Calculated properties

| Compound | Symmetry | Case | Method | Remark | Result | measured |
|---|---|---|---|---|---|---|
| Sr2CaGaN3 | P4/mmm | +5.4% shear strain between [110] and [001] | HSE06 | - | calculated band gap 0.42 eV | - |
| LaSeCl | F-43m | - | PBEsol | - | lowest optical phonon at the zone centre (negative if imaginary) 135.5 cm⁻¹; mean electronic relative permittivity 5.863; onset of strong absorption (10 per μm) 3.261 eV; reflectance at 589 nm 21.92 %; refractive index at 589 nm 2.761; extinction coefficient at 589 nm 0.000 | - |
| monoclinic Sc2CrN3 | #12 | - | PBEsol | - | lattice constant a 13.35 Å; lattice constant b 3.095 Å; lattice constant c 6.112 Å; density 4.971 g/cm³; mean distance to the nearest neighbour 2.104 Å; β of the conventional cell 103.3 ° | - |
| trigonal ZrSn2Se6 | #164 | - | LDA | doubtful: the gap is so narrow that the bands may be inverted | electron effective mass 0.41 electron masses | - |
| rhombohedral SrCoF6 | #166 | - | LDA+U | - | calculated band gap 0.79 eV | - |
| hexagonal titanium (Ti) | #191 | -1.5% uniaxial strain along [0001] | GFN1-xTB (tight binding) | without LO-TO splitting | highest zone-center phonon 278 cm⁻¹ | - |
| monoclinic Ag4AuSn | #5 | -2.4% uniaxial strain along [001] | LDA | - | density of states within about 0.2 eV of the Fermi level 0.257 states/eV per atom; uniaxial stress, positive in tension -2.447 GPa | - |
| monoclinic Li2AlGaI8 | #5 | -1.5% uniaxial strain along [001] | PBEsol | - | energy relative to the unstrained cell 0.147 meV/atom; uniaxial stress, positive in tension -0.082 GPa | - |
| hexagonal Li2CuAs | #194 | - | r2SCAN | - | lattice constant a 4.152 Å; lattice constant c 7.926 Å; density 4.275 g/cm³; mean distance to the nearest neighbour 2.498 Å | - |
| monoclinic SrZrSi2O7 | #5 | +1% biaxial strain in the (001) plane | PBEsol | - | static dielectric constant 13.2 | - |
| cubic MgTi2O4 | - | +1% uniaxial strain along [001] | GFN1-xTB (tight binding) | without LO-TO splitting | highest zone-center phonon 550 cm⁻¹ | - |
| Cd5STe4 | I-4 | +3.38% shear strain between [001] and [110] | PBEsol | without LO-TO splitting | highest zone-center phonon 256 cm⁻¹ | - |
| orthorhombic Hf2MoN | #71 | - | r2SCAN | - | volume 16.1 Å³ per atom | - |
| tetragonal ZnIn2GeN4 | #121 | - | PBEsol+D3 | - | calculated smallest direct gap 0.494 eV | - |
| tetragonal NaAgIn2S4 | #82 | - | r2SCAN | - | hole mass (harmonic mean over directions) 0.655 m_e | - |
| Nb6RuIr | Pm-3 | - | revTPSS | doubtful: it includes the strain energy of another functional's geometry | formation energy -0.28 eV per atom | - |
| Fe2CoPt6Ni3 | C2/m | - | r2SCAN+rVV10 | - | formation energy -0.25 eV per atom | - |
| ScVO4 | P2/c | at 12 GPa | r2SCAN | - | volume 9.6 Å³ per atom | ScVO4 (I41/amd) at ambient pressure: volume 11.72 Å³/atom (diffraction) |
| orthorhombic KPbF3 | #59 | - | PBEsol | doubtful | electron effective mass 0.79 electron masses | - |
| cubic RbBaHgSb | #216 | - | LDA | - | formation energy -0.66 eV per atom | - |
| monoclinic Ga3NSbAs | #9 | - | vdW-DF3-opt1 | - | density of states within about 0.4 eV of the Fermi level 0.096 states/eV per atom | - |
| tetragonal Mg6ZnO7 | #139 | +0.8% biaxial strain in the (110) plane | r2SCAN | - | lattice constant a 2.980 Å; lattice constant c 29.69 Å; density 4.072 g/cm³; mean distance to the nearest neighbour 2.093 Å; shortest distance from Zn to its first shell of neighbours 2.093 Å; longest distance from Zn to its first shell of neighbours 2.155 Å | - |
| monoclinic In3AsS2 | #12 | - | r2SCAN | - | density of states within about 0.4 eV of the Fermi level 0.251 states/eV per atom | - |
| tetragonal CsCdAs | #129 | - | r2SCAN | - | volume 32.0 Å³ per atom | - |